GGA-PBEsol predicts that InAlO3 (No. 161) has a Debye temperature from elastic constants of 619.6 K. LDA gives La5Sn3 (No. 193) a computed bandgap of 0.00 eV. GGA-PBE gives B1 cadmium sulfide an E_f of -0.50 eV/atom. In experiments on CdS (hexagonal, P63mc), the formation enthalpy is -161.9 kJ/mol. rSCAN gives K2PdO2 (No. 71) a computed bandgap of 1.68 eV. PBE+D3 gives InAlN2 (R3m) a volume of 13.2 A^3/atom. GGA-PBEsol gives Sr3Sn2O7 (Cmcm) an E_f of -2.44 eV/atom. LDA gives PbSi5 (No. 2) a density ρ of 4.323 g/cm³, an average nearest-neighbour interatomic distance of 2.377 Å, a lattice parameter along the a axis of 3.945 Å, a b of 6.551 Å, a lattice constant c of 10.52 Å and a mean Pb-site bond distance (CN = 4) of 2.634 Å. PET-OMat-S (machine-learned potential) gives RuBiFe2O6 (No. 146) an isotropic shear modulus μ (Hill approximation) of 48.09 GPa, a Hill Young's modulus EH of 130.3 GPa, a second-order elastic constant C11 of 240.8 GPa, a second-order elastic constant C12 of 143.8 GPa, a second-order elastic constant C13 of 109.7 GPa and a second-order elastic constant C33 of 171.0 GPa. GGA-PBEsol predicts that BeCd2Se2Te (No. 156) has a harmonic average of the effective mass of holes over crystal directions of 0.226 m0. PET-OMat-S (machine-learned potential) gives silver copper sulfide (No. 63) (+3% biaxial strain in the (001) plane) a volume of 19.5 A^3/atom. Experimentally, unstrained AgCuS (Cmcm) has a volume of 18.00 Å³/atom (diffraction). GGA-PBE gives PbGeTi2O6 (No. 107) (-3% biaxial strain in the (001) plane) (remark: doubtful) an electron effective mass m* of 1.43 m0. rev-vdW-DF2 gives aluminum thiophosphate (No. 112) a volume of 24.1 A^3/atom. When AlPS4 (P222) is measured, the volume is 23.99 Å³/atom (diffraction). PBE+D3(BJ) predicts that Mg2AsBr (No. 160) (at 8 GPa) has a volume of 22.6 A^3/atom. GGA-PBE predicts that ordered Mg0.5Zn0.5Se (No. 156) has a computed minimum direct energy gap of 1.549 eV. PET-OMAD-S (machine-learned potential) gives TaNbO5 (No. 6) (+1.6% biaxial strain in the (001) plane) a volume of 14.1 A^3/atom. PBE+D3(BJ) predicts that InGaAl2Se6 (No. 164) (+3% biaxial strain in the (10-10) plane) has an electronic density of states near the Fermi level (within about 0.2 eV) of 0.379 states/eV per atom, an energy relative to the unstrained structure of 6.605 meV per atom and a mean biaxial stress (tension positive) of 1.669 GPa. GGA-PBEsol predicts that LiRhPtBi (F-43m) (at 6 GPa) has a lattice parameter along the a axis of 6.302 Å, a density ρ of 13.64 g/cm³, an average nearest-neighbour interatomic distance of 2.729 Å, a minimum first-shell distance around Li of 2.729 Å, a maximum distance from Li to its first-shell neighbors of 2.729 Å and a change in cell volume of -4.137 %. GGA-PBE gives HfWO5 (I4mm) (on the lattice of TiWO5) an electron effective mass m* of 0.44 m0. GGA-PBEsol gives Pb3S2Se (No. 164) a volume of 26.6 A^3/atom. rev-vdW-DF2 gives gallium nitride (No. 187) a volume of 13.6 A^3/atom. Measurements on GaN (P63mc) find a volume of 11.52 Å³/atom (diffraction). GW (G0W0@LDA) predicts that calcium sulfide (No. 225) (on the lattice of SrS) has a computed minimum direct energy gap of 4.474 eV. Experiment gives unstrained CaS (NaCl type, Fm-3m) a smallest direct gap of 5.34 eV (single crystal, 2 K, direct gap at X point). HSE06@PBE predicts that Ca2BiTaO6 (No. 25) has a computed minimum direct energy gap of 3.184 eV. GGA-PBEsol gives AuPb2Sn2 (Ccc2) (-1% biaxial strain in the (001) plane) an electronic density of states near the Fermi level (within about 0.2 eV) of 0.466 states/eV per atom, an energy relative to the unstrained structure of 1.046 meV per atom and a mean biaxial stress (tension positive) of -0.729 GPa. MACE-MPA-0 (machine-learned potential) predicts that YSc5N6 (No. 164) has a B0 of 183 GPa. HSE06@PBE gives wurtz-stannite Li2CdSnS4 a computed bandgap of 3.00 eV. In experiments on it, the band gap is 3.26 eV (orthorhombic). r²SCAN+D3(BJ)-ATM predicts that ordered MgS0.5Se0.5 (No. 115) has a second-order elastic constant C33 of 69.06 GPa, a second-order elastic constant C44 of 28.45 GPa, a ν (Hill average) of 0.347, a longitudinal wave velocity of the polycrystalline aggregate of 5.449 km s⁻¹, a transverse acoustic velocity vT in polycrystalline form of 2.635 km s⁻¹ and a Debye temperature from elastic constants of 305.2 K. PET-MAD-S 1.6+D3(BJ) (machine-learned potential) predicts that Sn2S3Se (P3m1) (+1% biaxial strain in the (0001) plane, other dimensions held) has an energy relative to the unstrained structure of 2.400 meV per atom and a mean biaxial stress (tension positive) of 1.579 GPa. GGA-PBE gives WMoS2Se2 (No. 187) an electron effective mass m* of 0.50 m0. rSCAN gives wurtzite magnesium telluride (No. 186) (at 2 GPa) a volume of 32.2 A^3/atom. Experiment gives MgTe (P63mc) at ambient pressure a volume of 32.42 Å³/atom (diffraction). PBEsol+D3(BJ)-ATM predicts that Ti2CO2 (No. 139) (at 6 GPa) (remark: doubtful) has an electronic density of states near the Fermi level (within about 0.2 eV) of 0.113 states/eV per atom. SCAN gives potassium tetrafluoroindate (No. 119) a computed minimum direct energy gap of 4.816 eV. GGA-PBEsol gives LiAgGa2O4 (No. 156) (-1.2% uniaxial strain along [0001]) an energy relative to the unstrained structure of 0.739 meV per atom and a tension-positive uniaxial stress of -1.413 GPa.